Crystal & Symmetry & System & Functional & Remark & Result & experiment \\
\hline
rhombohedral perovskite lanthanum gallate & - & vanadium incorporated on the La sublattice, 1 out of 6 & HSE & doubtful & calculated max. energy gap near EF 3.239 eV & undoped LaGaO3 (orthorhombic perovskite, Pnma): band gap 4.4 eV \\
hexagonal YbCdSn & P-62m & (10-10) surface, slab thickness = 6.5 Å & HSE & - & calculated band gap 0.00 eV & bulk YbCdSn (P-62m): band gap 0 eV (a metal, no gap) \\
trigonal Ni2AuInSb & P3m1 & - & r²SCAN+rVV10 & - & average volume per atom 16.7 Å³/atom & - \\
hexagonal La2PtAs2 & P63/mmc & (10-10) surface, slab thickness = 3.8 Å & GAM & doubtful: it includes the strain energy of another functional's geometry & surface formation energy 0.79 J/m^2 & - \\
cubic MgCuP & F-43m & (1 1 0) surface, slab thickness = 6.1 Å & LDA & - & IP 4.16 eV & - \\
rhombohedral Co4Pt2Cu & R-3m & - & PET-OMat-S (machine-learned potential) & without LO-TO splitting & highest-frequency Γ mode without LO–TO splitting 280 cm^-1 & - \\
K2FeCuC6N6 & P-1 & neutral N vacancy (site 3 of 3), 32-atom cell & HSE & doubtful & calculated max. energy gap near EF 1.320 eV & - \\
hexagonal Nb2Mn3Si & P63/mmc & - & PBEsol+DMFT & - & calculated band gap 0.00 eV & - \\
ScGeO & P4/nmm & Cl substituting for O, 1 in 8 & LDA & doubtful: it includes the strain energy of another functional's geometry & substitution energy 4.71 eV & - \\
TiV2Se6 & - & neutral Se vacancy (next to 2 Ti and 1 V) in a sheet, 27 atoms/cell & WC & - & density of states within about 0.4 eV of the Fermi energy 0.469 states/eV per atom; near-EF spin polarization 44.18 %; net μ_spin per cell 7.978 μ_B; largest atomic spin magnetic moment 1.548 μ_B & - \\
tetragonal PtNi4 & I4/m & - & HSE & doubtful: the cells may be in different spin or electronic states, so their differences needn't come from the stated change & density of states within about 0.4 eV of the Fermi energy 0.387 states/eV per atom; near-EF spin polarization -49.41 %; largest atomic spin magnetic moment 0.988 μ_B & - \\
delafossite PdCoO2 & R-3m & Au incorporated on the Co sublattice, 1 out of 7 & HSE & - & density of states within about 0.4 eV of the Fermi energy 0.270 states/eV per atom & - \\
tetragonal NiAl2O4 (nickel aluminate) & I41/amd & Ag incorporated on the Ni sublattice, 1 out of 4 & r²SCAN & - & density of states within about 0.4 eV of the Fermi energy 0.326 states/eV per atom; near-EF spin polarization -84.71 %; net μ_spin per cell 7.001 μ_B; largest atomic spin magnetic moment 1.813 μ_B & - \\
orthorhombic Ba2Si (dibarium silicide) & Pnma & (0 1 0) surface, slab thickness = 13.2 Å & GGA-PBEsol & - & surface formation energy 0.55 J/m^2 & - \\
orthorhombic Ni2MoGe3 & Pmc21 & (0 1 0) surface, slab thickness = 8.8 Å & GGA-PBEsol & - & density of states within about 0.2 eV of the Fermi energy 0.723 states/eV per atom & - \\
tetragonal ordered Ta0.125Nb0.875 & I4/mmm & (1 0 0) surface, slab thickness = 4.6 Å & GGA-PBEsol & - & surface formation energy 2.38 J/m^2 & - \\
orthorhombic La2Au & Pnma & Ni incorporated on the Au sublattice, 1 out of 8 & GGA-PBEsol & - & density of states within about 0.4 eV of the Fermi energy 1.017 states/eV per atom & - \\
orthorhombic Ru3Co3Ge2Si4 & Amm2 & neutral Ru vacancy (next to 2 Co, 4 Ge, 4 Ru and 4 Si), 36-atom supercell, referenced to the pure elements & AM05 & doubtful: it includes the strain energy of another functional's geometry & defect formation energy 0.97 eV & - \\
Ti8V4PdAu3 & Cm & - & HSE & doubtful: it includes the strain energy of another functional's geometry & formation energy from the elements -0.27 eV per atom & - \\
monoclinic Hf3SnSe6Te2 & Cm & two-dimensional structure, 1 ML & r²SCAN+D3(BJ) & - & avg. NN distance rNN 2.702 Å; vertical height h between the lowest and highest atoms 3.471 Å; lattice parameter along the a axis 3.814 Å; lattice parameter b 13.41 Å & - \\
tetragonal CoAu5 & P4/mmm & (1 1 0) surface, slab thickness = 8.1 Å & SevenNet-l3i5 (machine-learned potential) & - & surface formation energy 0.93 J/m^2 & - \\
rhombohedral CoPt3 & R-3m & (11-20) surface, slab thickness = 8.2 Å & HSE & - & density of states within about 0.2 eV of the Fermi energy 0.346 states/eV per atom; near-EF spin polarization -29.08 %; largest atomic spin magnetic moment 2.477 μ_B & - \\
MgTaN2 & I41/amd & O substituting for N, 1 in 16 & r²SCAN & - & substitution energy -2.16 eV & - \\
HfAuAl & P-6m2 & (11-20) surface, 6.6 Å film & HSE & doubtful: it includes the strain energy of another functional's geometry & surface formation energy 1.83 J/m^2 & - \\
MgRhCuSn & F-43m & (110) surface, 6.7 Å film & vdW-DF-cx & doubtful & density of states within about 0.2 eV of the Fermi energy 0.496 states/eV per atom & - \\
CdZn5S4Se2 & Pm & neutral Zn vacancy (site 3 of 5), 24-atom cell & LDA & - & calculated max. energy gap near EF 1.679 eV; calculated occupied-unoccupied gap 0.000 eV & - \\
FeCo3Ni12 & Amm2 & - & GGA-PBEsol & - & density of states within about 0.4 eV of the Fermi energy 1.215 states/eV per atom; near-EF spin polarization -67.89 %; largest atomic spin magnetic moment 2.798 μ_B; energy of mixing ΔE_mix (reference states: CoNi3 and FeNi3, both in space group I4/mmm) 2.217 meV/atom & - \\
orthorhombic EuI2 (europium(II) iodide) & Pnma & (1 0 0) surface, slab thickness = 12.1 Å & r²SCAN & - & largest atomic spin magnetic moment 6.988 μ_B & - \\
rhombohedral PtTe & R-3m & vanadium incorporated on the Pt sublattice, 1 out of 14 & r²SCAN+rVV10 & - & lattice parameter along the a axis 3.966 Å; cell parameter along the c axis 20.18 Å; average distance from the dopant site to its 6 nearest neighbors 2.607 Å; relative change in volume per atom -0.132 % & - \\
TaNi5 & Cmmm & (100) surface, 5.4 Å film & GGA-PBEsol & - & density of states within about 0.2 eV of the Fermi energy 1.135 states/eV per atom & - \\
monoclinic IrPtGe2Si2 & C2/m & - & r²SCAN & - & density of states within about 0.4 eV of the Fermi energy 0.224 states/eV per atom & - \\
Mg3Y3PtPd2 & P31m & Ag substituting for Mg, 1 in 9 & HSE & - & density of states within about 0.4 eV of the Fermi energy 0.580 states/eV per atom & - \\